Calculated properties

HfCo2 (Fd-3m) by MACE-MPA-0 (machine-learned potential) -> formation energy -0.4 eV/atom [experiment: formation enthalpy -118.2 kJ/mol (298 K, direct synthesis calorimetry)]